Computed values

Within PET-OMAD-S+D3(BJ) (machine-learned potential), Bi4Te3S3 in Pmn21 (remark: doubtful: it relaxed to a cell whose proportions differ from the given one's by over 8%) is found to have a G_Hill of 15.05 GPa, a Hill Young's modulus EH of 39.17 GPa, a highest Γ-point phonon frequency of the simulation cell of 255.0 cm-1, a mixing energy relative to Bi2S3 and Bi2Te3 in the Pnma structure of 69.54 meV per atom, a VRH Poisson's ratio of 0.302 and an aggregate compressional wave velocity VP of 2.594 km s⁻¹.
La3YO in Pm-3m (at 1 GPa) was studied in DFT (r2SCAN) (remark: without LO-TO splitting), where its maximum zone-center phonon frequency (no LO-TO splitting) equals 275 cm-1.
LuLiO2 in P63/mmc was studied in PBEsol+U+D3, where its calculated energy gap equals 2.7 eV.
RbLi2As in Fm-3m was studied in DFT-PBEsol, where its density equals 3.424 g/cm³, its average nearest-neighbor distance equals 3.017 Å, its cell length a equals 6.966 Å and its average nearest-neighbor distance at the 8-coordinate Li site equals 3.017 Å.
HfZrN2 in P63/mmc was studied in DFT-PBEsol, where its formation energy from the elements equals -1.9 eV atom⁻¹.
RbLiCdSe2 in I-4m2 was studied in PBEsol on HSE06 bands+SOC, where its directionally averaged electron mobility at 300 K equals 125.8 cm² V⁻¹ s⁻¹, its electron mobility perpendicular to the c axis at 300 K equals 129.0 cm² V⁻¹ s⁻¹ and its electron mobility μe in the c direction at 300 K equals 119.4 cm² V⁻¹ s⁻¹.
Within DFT (r2SCAN), Cs3Br2I in P-3m1 is found to have a lowest optical-branch frequency at the BZ center (negative for an imaginary mode) of 36.40 cm-1.
Cd3Hg2S2Te3 in Imm2 was studied in hybrid DFT (HSE06), where its volume per atom equals 31 A^3/atom.
Within optB88-vdW, LaRuBiO6 in P312 is found to have a largest local magnetic moment (spin contribution) of 1.419 μB.
Within DFT-PBEsol, Ba2SmZrO6 in C2/m is found to have a magnetic moment per atom of 0.4 μ_B/atom.
Within r2SCAN+D3(BJ), NbTiPtSe6 in P3m1 is found to have a density of states within about 0.2 eV of the Fermi energy of 0.355 states/eV per atom.
Within hybrid DFT (HSE06), Sn2Cd3STe4 in R3m is found to have a formation energy from the elements of -0.4 eV atom⁻¹.
Within HSE06+D3(BJ), NbCdBr4 in C2/m (on the lattice of NbCdI4) is found to have a density of states within about 0.2 eV of the Fermi energy of 0.434 states/eV per atom.
Within SevenNet-l3i5 (machine-learned potential), cubic Mn2RuSn in F-43m (-1.5% biaxial strain in the (111) plane) is found to have a lowest optical-branch frequency at the BZ center (negative for an imaginary mode) of 130.6 cm-1.
Cd4HgS4Te in I-4m2 was studied in DFT-PBEsol, where its elastic constant C33 equals 65.42 GPa, its elastic constant C44 equals 21.98 GPa, its VRH Poisson's ratio equals 0.370, its aggregate compressional wave velocity VP equals 3.697 km s⁻¹, its vt (polycrystal) equals 1.681 km s⁻¹ and its Debye characteristic temperature from elastic data equals 189.2 K.
Ba2RuZnO6 in Fm-3m was studied in DFT (r2SCAN) (remark: not the ground state), where its density equals 6.794 g/cm³, its average nearest-neighbor distance equals 2.131 Å, its cell length a equals 8.068 Å and its average nearest-neighbor distance at the 12-coordinate Ba site equals 2.854 Å.
rhombohedral graphite (C) in R-3m (+1% uniaxial strain along [11-20]) was studied in DFT (LDA), where its calculated energy gap equals 0.0 eV. When unstrained C (diamond, Fd-3m) is measured, the band gap is 5.4 eV (300 K).
Within hybrid DFT (HSE06), PtAl3 in P63/mmc is found to have a density of states within about 0.2 eV of the Fermi energy of 0.376 states/eV per atom.
LiCo2Ge in Fm-3m was studied in r2SCAN+rVV10, where its volume per atom equals 11 A^3/atom. In experiments on it, the volume is 11.41 Å³/atom (diffraction).
Within DD-r2SCANH, KLi2F3 in I4/mmm is found to have a calculated energy gap of 13.3 eV.
Within r2SCAN+D3(BJ), HfTiNb2Se8 in C2/m is found to have a density of 6.391 g/cm³, an average nearest-neighbor distance of 2.586 Å, a cell length a of 12.33 Å, a length of lattice vector b of 7.115 Å, a c-axis lattice parameter of 8.727 Å and a β angle of the conventional unit cell of 134.9 °.
Within OFR2, TiPdGe in P-6m2 is found to have a volume per atom of 15 A^3/atom. In the lab, TiPdGe (P-62m) shows a volume of 15.52 Å³/atom (293 K, diffraction).
BiInS3 in P21/m was studied in DFT (LDA), where its calculated minimum direct band gap equals 1.450 eV. When BiInS3 (Pnma) is measured, the band gap is 1.3 eV (film, 500 nm, optical absorption).
Within DFT-PBEsol, La3In2Si in P-3m1 (remark: without LO-TO splitting) is found to have a maximum zone-center phonon frequency (no LO-TO splitting) of 193 cm-1.
1T-GeI2 (+0.75% biaxial strain in the (0001) plane) was studied in TASK, where its calculated energy gap equals 2.8 eV. In experiments on unstrained GeI2 (P-3m1), the band gap is 2.59 eV (optical measurement).
Within r2SCAN+D3(BJ)-ATM, CdHgC4N4Se4 in I-4 is found to have a mean clamped-ion dielectric constant of 3.568, a n∞ (orientational average) of 1.889 and a birefringence Δn (ne − no) of -0.135.
Within DFT (r2SCAN), Ti2MoSi6 in C222 (on the lattice of W2MoSi6) is found to have an average nearest-neighbor distance of 2.547 Å and an average nearest-neighbor distance at the 10-coordinate Ti site of 2.618 Å.
BeAg2GeTe3Se in P1 was studied in hybrid DFT (HSE06) (remark: without LO-TO splitting), where its maximum zone-center phonon frequency (no LO-TO splitting) equals 467 cm-1.
Lu2Si2O7 in C2/m (at 12 GPa) was studied in DFT-PBEsol, where its lowest optical-branch frequency at the BZ center (negative for an imaginary mode) equals 85.71 cm-1, its mean clamped-ion dielectric constant equals 3.393 and its n∞ (orientational average) equals 1.842. When Lu2Si2O7 (C2/m) is measured, the refractive index is 1.74 (Ce-doped).
Within r2SCAN+D3(BJ), In3GaSe2S2 in R3m (at 6 GPa) (remark: without LO-TO splitting) is found to have a maximum zone-center phonon frequency (no LO-TO splitting) of 321 cm-1.
Hf2WSb in P4/mmm was studied in LDA (VWN), where its calculated energy gap equals 0.0 eV.
Pb2SnS3 in Immm (+1.5% biaxial strain in the (010) plane, other dimensions held) was studied in DFT (r2SCAN), where its strain energy per atom equals 5.414 meV per atom and its average of the two in-plane principal stresses (tension taken as positive) equals 2.131 GPa.